DFT results

PET-OMat-S (machine-learned potential) gives Mn6Al2BC (No. 166) a mean atomic volume of 11.3 Å3/atom.
r2SCAN+D3(BJ)+SOC gives O (No. 136) (at 4 GPa) a largest single-site spin moment (m_max) of 0.831 μ_B and a largest magnitude of the atomic orbital moment μ_L of 0.001 μ_B.
DFT (r2SCAN) predicts that simple cubic Bi has a DOS within ~0.2 eV of E_F of 0.521 states/eV per atom and a mean carrier speed at the Fermi energy of 17.81 10⁵ m/s.
GLLB-SC predicts that Zn3STe2 (No. 156) has an electron band mass of 0.15 mₑ.
DFT-PBEsol predicts that CoCrRhSe4 (No. 8) (UUD spin structure) has a net spin moment of 0.13 μB per atom.
PET-OMAD-S (machine-learned potential) gives Cd5Cu (Cmmm) a θ_D^el of 116.2 K.
DFT (r2SCAN) gives Zr2MoAg (No. 123) a mean atomic volume of 19.5 Å3/atom.
OFR2 gives CaMg5GaSn (C2/c) a DOS within ~0.4 eV of E_F of 0.344 states/eV per atom.
HSEsol gives Ga2Si2O7 (No. 12) a calculated energy gap of 5.58 eV.
r2SCAN+rVV10 predicts that VSn2PtS8 (P2/m) has a mean atomic volume of 20.7 Å3/atom.
LAK predicts that lacunar spinel Nb4GaS8 (at 4 GPa) has a calculated energy gap of 0.00 eV. As measured, Nb4GaS8 (cubic lacunar spinel, F-43m) at ambient pressure has a band gap of 0.13 eV (single crystal, 300 K, infrared reflectivity).
MACE-MPA-0 (machine-learned potential) gives CuSbTe (No. 31) an E_f of -0.01 eV/atom.